crystal  space group  system  theory  remark  result  experiment
SeTa₂  P4/nmm  +1% (001) biaxial strain  vdW-DF  -  volume 21.0 Å³/atom  unstrained SeTa2 (P4/nmm): volume = 18.67 Å³/atom (diffraction)
AlAs₃Ga₄Sb₂  R3m  -  HSE06  -  mean electron effective mass 0.05 m_e  -
Co₂NbSi₂  I4/mmm  +2.4% (100) biaxial strain  r2SCAN  without LO-TO splitting  highest zone-center phonon frequency 520 cm-1  -
rock-salt AlP  Fm-3m  -  HISS  -  highest zone-centre vibration of the computed cell 294.8 cm⁻¹  -
CoMnSe₄Zn₂  P-42m  uniaxially strained by -0.75% along [001]  SCAN  -  net magnetic moment 1.00 μB/atom  -
CGaMo₂ MAX phase  -  -  HSE06  -  density of states within about 0.2 eV of the Fermi level 0.439 states/eV per atom  -
MgZrIrGa  F-43m  -  PBEsol  doubtful  static dielectric constant 36.1  -
BiK₂Na  F-43m  -  LDA  -  calculated band gap 0.23 eV  -
In₃Se₄V  I-43m  -  TM  -  calculated smallest direct gap 1.100 eV  -
Al₂Ga₃LuP₆  P3m1  -  PBEsol  -  hole mass (harmonic mean over directions) 0.357 m_e  -
Pb₃S₂Se  P-3m1  -  r2SCAN  -  lattice constant a 4.272 Å; lattice constant c 10.46 Å; density 7.680 g/cm³; mean distance to the nearest neighbour 3.008 Å  -
PdPtSi  P4/nmm  -  r2SCAN  -  formation energy -0.60 eV/atom  -
As₄Ga₅Sb  I-4m2  -  GFN1-xTB (tight binding)  -  lowest optical phonon at the zone centre (negative if imaginary) 31.58 cm⁻¹  -
Al₂LiNbO₆  R3  -  TASK  doubtful  mean electron effective mass 2.88 m_e  -
HfPt2  I4/mmm  -  PBEsol  without LO-TO splitting  highest zone-center phonon frequency 153 cm-1  -
Mg₂P₂Sr  P-3m1  uniaxially strained by +1.6% along [0001]  PET-MAD-S 1.6+D3(BJ) (machine-learned potential)  -  volume 23.0 Å³/atom  -